DFT results

compound, symmetry, case, functional, remark, result, lab value
Rb2K3Cl5, "C2/m, #12", -, WC, -, electron effective mass m* 0.38 m_0, -
ScGe2SbS5, -, "atomically thin sheet, in-plane strain: -2%, biaxial", GGA-PBE, -, average nearest-neighbor distance ⟨d_NN⟩ 2.626 Å; out-of-plane distance between the outermost atoms 12.70 Å; shortest bond length from Sc to its first coordination sphere 2.479 Å; maximum distance from Sc to its first-shell neighbors 2.764 Å, -
yttrium sesquichloride, "C2/m, #12", +3.6% (001) biaxial strain, GGA-PBE, doubtful, a-axis lattice constant 16.26 Å; c-axis length 10.30 Å, "Y2Cl3 (C2/m): a = 15.144, b = 3.825, c = 10.077 Å (powder, Guinier X-ray diffraction, on the paper's own axes)"
Zr6HfGeO16, C2, -, MACE-MPA-0 (machine-learned potential), -, lowest optical phonon frequency at Γ (imaginary shown as negative) 63.18 1/cm, -
BiTiO3, "Pm-3m, #221", -, GGA-PBE, -, density of states within about 0.2 eV of the Fermi energy 0.459 states/eV per atom, -
GeSi4C5, P3m1, +1% biaxial strain in the (0001) plane, GFN1-xTB (tight binding), -, "harmonic average of the effective mass of holes over crystal directions 1.164 m_0; strain energy 3.346 meV/atom; average in-plane normal stress (+ tensile, − compressive) 4.599 GPa", -
CaBi2Pb, "P4/mmm, #123", uniaxially strained by +1% along [100], r²SCAN, -, atomic volume 30.8 A^3/atom, -
MnNbP2, "P-3m1, #164", -, WC, -, density of states within about 0.2 eV of the Fermi energy 0.556 states/eV per atom; average Fermi velocity 3.295 10⁵ m/s; degree of spin polarisation around E_F -4.30 %; maximum spin magnetic moment on a single atom 1.745 μB, -